DFT results

## Cs2Ga2SO3 (space group No. 166)
HSE06 hybrid DFT results
calculated bandgap energy: 3.30 eV

## CuSbN2 (space group No. 122)
PET-MAD-S 1.6 (machine-learned potential) results
VRH shear modulus G: 43.70 GPa
Hill-averaged Young's modulus: 118.5 GPa
C11: 163.1 GPa
C12: 114.4 GPa
C13: 121.4 GPa
C33: 194.2 GPa

## ZrNb5 (space group No. 10)
MACE-MPA-0 (machine-learned potential) results
ΔE_f: 0.03 eV per atom

## NbMn2Al (space group No. 225), ferromagnetic configuration
GGA-PBE results
a: 5.998 Å
ρ: 7.073 g/cm³
average nearest-neighbour interatomic distance: 2.597 Å

## InGaAl2Sb4 (space group No. 1), ordered, space group P1, 58% unlike pairs
GGA-PBEsol results
electron effective mass m*: 0.04 m_0

## MgTa2O6 (space group No. 136), P = 8 GPa
GGA-PBEsol results
remark: without LO-TO splitting
highest phonon wavenumber at q = 0 (without LO–TO splitting): 914 1/cm

## Cu5In3 (space group P-6m2)
GGA-PBEsol results
ΔE_f: 0.06 eV per atom

## NaAg2MnF6 (space group No. 14)
PBE+U results
volume per atom: 14.2 Å³/atom

## Zn2SeTe (space group R3m)
GGA-PBEsol results
volume per atom: 25.1 Å³/atom

## AuBr, sheet
PW91 results
conduction band minimum below the vacuum level: 3.38 eV

## WPt (space group No. 123)
LAK results
D(E) averaged from about 0.2 eV below to about 0.2 eV above E_F: 0.729 states/eV per atom
average electron speed at the Fermi level: 4.801 10⁵ m/s

## Nb6AlSiC4 (space group No. 187)
MACE-MPA-0 (machine-learned potential) results
volume per atom: 13.4 Å³/atom

## Pt3Cd3SnSb (space group No. 6)
PET-OMat-S (machine-learned potential) results
volume per atom: 21.2 Å³/atom

## KC8 (space group Fddd)
GGA-PBE results
calculated bandgap energy: 0.00 eV
measured: band gap = 0 eV (a metal, no gap)

## NbPBr (space group No. 187)
DFT-LDA results
remark: doubtful: it includes the strain energy of another functional's geometry
ΔE_f: -0.76 eV per atom

## GaSe (space group P-6m2)
PBE+D3(BJ) results
remark: without LO-TO splitting
highest phonon wavenumber at q = 0 (without LO–TO splitting): 302 1/cm
measured: highest zone-centre phonon = 306 cm⁻¹ (Raman)